Simulation summary

## CoPtAuAgSn4 [Cm], cell parameters taken from CoNiAuAgSn4
r²SCAN results
DOS near E_F (about ±0.2 eV): 0.449 states/eV per atom

## Mo2VSi2 [P4/mbm]
r²SCAN results
lattice constant a: 6.456 Å
c lattice constant: 3.329 Å
volumetric mass density: 7.156 g cm⁻³
⟨d_NN⟩: 2.471 Å
min. V–1NN distance: 2.518 Å
longest V–X distance (X = first-shell neighbor): 2.518 Å

## RuB2 [Pmmn]
GGA-PBEsol results
mean atomic volume: 8.8 Å3/atom
experimental value: volume = 8.97 Å³/atom (diffraction)

## Li3CuI4 [Amm2]
rev-vdW-DF2 results
hole eff. mass (directional harmonic avg.): 1.086 mₑ

## Ge5Si5C2 [Cm]
PET-OMat-S (machine-learned potential) results
remark: without LO-TO splitting
highest-frequency Γ mode without LO–TO splitting: 609 cm⁻¹

## Ga6NP5 [P3m1], ε_biax = -0.5% in the (0001) plane
PET-OMat-S (machine-learned potential) results
strain-induced change in total energy: 0.558 meV atom⁻¹
direction-averaged in-plane stress σ_ip (positive for tension): -0.931 GPa

## Pt3S2Se2Te2 [P3m1]
HSE06+D3(BJ) results
DOS near E_F (about ±0.2 eV): 0.271 states/eV per atom

## MnNiSi [P6_3/mmc], at p = 3 GPa
r²SCAN results
calculated E_g: 0.00 eV

## Ca2Ag8BiSb [P-4m2], applied [100]–[001] shear of +6.75%
HISS results
calculated E_g: 0.00 eV

## MgSc2Se4 [I-4]
r²SCAN results
enthalpy of formation: -1.60 eV per atom

## Zr4CrS4 [I4/m]
MACE-MPA-0 (machine-learned potential) results
remark: without LO-TO splitting
highest-frequency Γ mode without LO–TO splitting: 294 cm⁻¹

## HfZrW2C4 [P2/m]
r2SCAN+SOC results
mean atomic volume: 11.4 Å3/atom